Simulation summary

Formula	Symmetry	System	observed	Theory	Remark	Result
Y$_6$WO$_{12}$	R$\bar{3}$	-	-	DD-RSH-CAM	-	calculated smallest direct gap 5.581 eV; median energy of the optical transitions 11.45 eV
Cd$_2$Cu$_2$PAs	P$\bar{6}$m2	-	-	DFT (LDA)	-	volume 17 Å³/atom
Cu8SnGe	P422	+0.5% uniaxial strain along [110]	-	PBEsol+SOC	-	volume 14 Å³/atom
Rb$_2$O$_8$IBr	I$\bar{4}$m2	-	-	hybrid DFT (HSE06)	-	volume 20 Å³/atom
Hf3Nb2C3N2	I4/mmm	-	-	DFT (PBEsol)	-	calculated band gap 0.0 eV
FeBi2F8	C2/m	-	-	PET-OMat-S (machine-learned potential)	without LO-TO splitting	top optical phonon 507 cm-1
GaTaO$_4$	P2$_1$2$_1$2	-	GaTaO4 (P2/c): band gap = 4.61 eV (powder, diffuse reflectance)	HSE12	-	calculated band gap 4.9 eV
Fe$_5$Pt$_4$Ni	Pmmm	+3.6% (001) biaxial strain	-	hybrid DFT (HSE06)	-	calculated band gap 0.0 eV
WMoSSe$_3$	P2$_1$/m	-	-	r²SCAN+D3(BJ)	-	lattice constant a 5.657 Å; lattice constant b 3.269 Å; lattice constant c 12.92 Å; density 7.627 g/cm³; mean distance to the nearest neighbour 2.463 Å; β of the conventional cell 90.45 °
Ce$_2$CoNiN	P4/mmm	-	-	MACE-MPA-0 (machine-learned potential)	-	volume 17 Å³/atom
Y$_2$HfTaZn$_{12}$	P$\bar{6}$m2	-	-	MACE-MPA-0 (machine-learned potential)	-	elastic constant C44 40.28 GPa; Poisson's ratio (Hill average) 0.317; longitudinal speed of sound in a polycrystal 3.931 km/s; transverse speed of sound in a polycrystal 2.037 km/s; elastic Debye temperature 264.9 K
Sn2C9Si5	R3m	-	-	DFT (r2SCAN)	-	calculated band gap 0.0 eV